DFT results

Crystal	Space group	Case	measured	Method	Remark	Result
(101)-oriented Zr4MgN5 surface	C2/m	-	-	r2SCAN	-	work function Φ 2.09 eV
ordered CuGaTe0.5Se1.5	C2	-	-	r²SCAN+rVV10	-	formation energy from the elements -0.48 eV/atom
(0001)-oriented Sc2N surface	R-3m	-	-	r2SCAN	-	work function Φ 4.30 eV
Ga3Pd4Y2	Cmce	-	-	r2SCAN	-	shear modulus 35 GPa; E-modulus 96 GPa
Cu2CdGeS4	I-42m	neutral Cu vacancy	-	r²SCAN with the RPA's correction	-	RPA-corrected copper vacancy formation energy 0.88 eV
Ti6N	P-31m	-	-	r²SCAN+rVV10	-	incompressibility 143 GPa
Be8RhMg6LiSi16P32	P1	-	-	r2SCAN	-	volume 18.5 Å3/atom
(10-13)-oriented MoN2 surface	P-6m2	-	-	r2SCAN	may be polar	specific surface energy 2.40 J/m2
(110)-oriented Pt4Sc3Li surface	P4/mmm	-	-	r²SCAN+rVV10	-	specific surface energy 1.59 J/m2
KSr4B3O9	Ama2	-	volume = 13.40 Å³/atom (295 K, diffraction)	r2SCAN	-	volume 13.4 Å3/atom
Gd4Te7	P-4m2	-	-	r2SCAN	-	incompressibility 58 GPa
In8NiMg7F40	P-1	-	-	r2SCAN	-	shear modulus 41 GPa; E-modulus 109 GPa
(130)-oriented Sn3Zn2Ca3 surface	Cmcm	-	-	r2SCAN	-	work function Φ 3.65 eV
keatite (SiO2)	P4_32_12	-	-	r2SCAN	-	STH level depth 2.20 eV; self-trapping energy for holes 0.775 eV
NiHf2	C2/m	-	-	r2SCAN	-	shear modulus 39 GPa; E-modulus 106 GPa
(0001)-oriented Ta2BS surface	P6_3/mmc	-	-	RPBE	-	RPBE ΔE_ads(*H) -0.90 eV; RPBE ΔE_ads(*N) -1.23 eV; hydrogen adsorption energy minus nitrogen adsorption energy calculated with the RPBE functional 0.33 eV
PtTe5	P-3m1	-	-	r²SCAN+rVV10	-	total magnetic moment per atom 0.00 μ_B/atom
AlHf2	I4/mcm	-	-	r²SCAN+rVV10	-	shear modulus 62 GPa; E-modulus 158 GPa
(312)-oriented Fe5ZrSi3 surface	Pnma	slab: large	-	RPBE	-	RPBE ΔE_ads(*O) -1.597 eV
(100)-oriented Al3Rh2La surface	Cmcm	-	-	RPA, on RPBE's structures	-	ΔE_ads of CO at the RPA level -2.30 eV
BaSBr	Immm	-	-	an estimate of Ce³⁺'s light (r²SCAN+U ΔSCF and a learned potential's force constants)	-	estimated Stokes shift of the Ce³⁺ emission 0.19 eV; estimated FWHM of each of the two Ce³⁺ emission bands at room temperature 172 meV
α-VNaO3	-	-	formation enthalpy = -1145.8 kJ/mol (298 K)	r²SCAN+U	-	formation energy from the elements -2.39 eV/atom
HfNi2Si2	I4/mmm	-	-	r2SCAN	-	calculated electronic band gap 0.00 eV
BeCd4Te5	I-4	-	-	derived from HSE06, and from the study of doping limits (r²SCAN+rVV10, against HSE06's band edges)	-	separation of the n-type and p-type Fermi-level pinning energies 2.20 eV
TaThN3	Pnma	-	-	r2SCAN	-	density 11.54 g/cm³; formation energy ΔEcp relative to the most competing phases -174 meV per atom; atomisation energy per atom 7.36 eV/atom
CuPd7	Fm-3m	-	-	PBEsol	-	surface energy weighted by Wulff facet area fractions 1.80 J/m2; surface area fraction of the dominant form on the equilibrium crystal shape 55.2 %; equilibrium morphology flatness 1; crystal elongation from the Wulff construction 1; Wulff shape sphericity Ψ 0.94; E_form (5 nm NP) 0.169 eV/atom
SnHgK2S4	I-42m	-	-	r²SCAN+rVV10	-	shear modulus 17 GPa; E-modulus 42 GPa
Al5As3S3	Cm	-	-	HSE06+D3	-	calculated smallest direct band-gap energy Eg,dir 2.34 eV; bandgap calculated with spin–orbit coupling (SOC) 2.33 eV; density 3.21 g/cm³; formation energy ΔEcp relative to the most competing phases 64 meV per atom
fergusonite NbLaO4	C2/c	-	density = 5.906 g/cm³ (monoclinic, powder, X-ray density, XRD unit cell)	r²SCAN+rVV10	-	density 5.94 g/cm³; atomisation energy per atom 7.20 eV/atom
(111)-oriented SnIn4S4 surface	Pa-3	-	-	r2SCAN	perhaps lowered by a distortion	specific surface energy 0.61 J/m2
InPd2Se3	P-3m1	-	-	r²SCAN+rVV10	-	density 7.55 g/cm³; formation energy ΔEcp relative to the most competing phases 38 meV per atom; atomisation energy per atom 3.73 eV/atom; N(EF) 0.40 per eV per atom
(112)-oriented Al2CoMn surface	I4/mmm	slab: large	-	RPBE	-	RPBE ΔE_ads(*O) -1.14 eV